Simulation summary

| Crystal | Symmetry | Case | experiment | Functional | Remark | Result |
|---|---|---|---|---|---|---|
| TaVS5 | I4mm | at 1 GPa | - | DFT (PBE) | - | density of states within about 0.2 eV of the Fermi level 0.582 states/eV per atom |
| GeSi$_7$ | P-43m, no. 215 | - | - | DFT (PBE) | - | lowest optical phonon at the zone centre (negative if imaginary) 119.1 cm⁻¹ |
| niobium tetrabromide (NbBr$_4$) | C2/m, no. 12 | +3% biaxial strain parallel to (100) | unstrained NbBr4 (C2/m): volume 28.93 Å³/atom (298 K, diffraction) | DFT-LDA | - | volume 26.8 Å³/atom |
| C$_7$Si | P-43m, no. 215 | +1% biaxial strain parallel to (001) | - | DFT (PBE) | - | lowest optical phonon at the zone centre (negative if imaginary) 522.3 cm⁻¹; mean electronic relative permittivity 6.543 |
| O$_6$Pb$_2$SnTi | P4/mmm, no. 123 | - | - | DFT (PBE) | doubtful | electron effective mass 0.75 m_e |
| Al$_3$As$_2$Sb | P3m1, no. 156 | -4.5% biaxial strain parallel to (0001) | - | GLLB-SC | - | electron effective mass 0.32 m_e |
| O$_{16}$Pb$_2$Zr$_7$ | R-3, no. 148 | - | - | MACE-MPA-0 (machine-learned potential) | without LO-TO splitting | highest zone-center phonon 713 cm-1 |
| AlGa$_3$Sb$_4$ | Cm, no. 8 | +2.4% biaxial strain parallel to (001) | - | r2SCAN meta-GGA | - | calculated band gap 0.30 eV |